First-principles data

Compound & Symmetry & Method & Result & measured \\
\hline
Ti2GeO2 & C2/m & DFT-PBEsol & ΔE_f -2.15 eV per atom & - \\
(110)-oriented ordered Ge0.625Si0.375O2 surface & Cmmm & DFT (r2SCAN) & specific surface energy 1.21 J m-2 & - \\
Pb3Os2O8 & P2 & DFT (r2SCAN) & ΔE_f -1.18 eV per atom & - \\
Sr2GaTaO6 & I4/m & DFT (r2SCAN) & volume 12.3 Å3/atom & volume 12.27 Å³/atom (298 K, diffraction) \\